TiNi7 (#187)
functional: HSE06
remark: doubtful
mean atomic volume: 11.4 Å3/atom

Cd2SnZn2Te5 (#8)
functional: PBEsol
mean atomic volume: 33.1 Å3/atom

K2ZrTaO6 (Fm-3m), +1.5% biaxial strain in the (001) plane
functional: HSE06
mean atomic volume: 13.9 Å3/atom

Sr3Cu2Fe2O5S2 (#139), +2% (001) biaxial strain
functional: r2SCAN
mean atomic volume: 14.8 Å3/atom

Zr4Ni4LiAg (#83)
functional: PET-OMat-S (machine-learned potential)
mean atomic volume: 16.8 Å3/atom

CaSb4 (#14)
functional: PBEsol
mean atomic volume: 34.9 Å3/atom

Na2AlFeO4 (#10)
functional: r2SCAN
mean atomic volume: 9.9 Å3/atom

Ti3Sn (#63), under 12 GPa pressure
functional: OFR2
mean atomic volume: 16.2 Å3/atom

beta-cobalt, -1% [001] uniaxial strain
functional: PBEsol
mean atomic volume: 10.4 Å3/atom
observed: unstrained Co (Fm-3m): volume = 11.13 Å³/atom (diffraction)

IrPt4Al5 (#123)
functional: LDA
mean atomic volume: 13.9 Å3/atom

Ba2CaTaO6 (#12), +0.5% (001) biaxial strain
functional: MACE-MPA-0 (machine-learned potential)
mean atomic volume: 15.9 Å3/atom

C14 TiCr2 (P63/mmc), -2.25% biaxial strain in the (10-10) plane
functional: PBEsol
mean atomic volume: 12.7 Å3/atom
observed: unstrained TiCr2 (P63/mmc): volume = 14.05 Å³/atom (diffraction)

Co3Cu5 (#123)
functional: EAM (force field)
mean atomic volume: 11.6 Å3/atom

Mn2NiPdAl4 (#47), +3% (001) biaxial strain
functional: MACE-MPA-0 (machine-learned potential)
mean atomic volume: 13.6 Å3/atom

Ti4InN2S (#187), +1.2% (11-20) biaxial strain
functional: HSEsol
mean atomic volume: 13.0 Å3/atom

ordered Ge0.75Si0.25 (#11), +2% (001) biaxial strain
functional: GFN1-xTB (tight binding)
mean atomic volume: 24.3 Å3/atom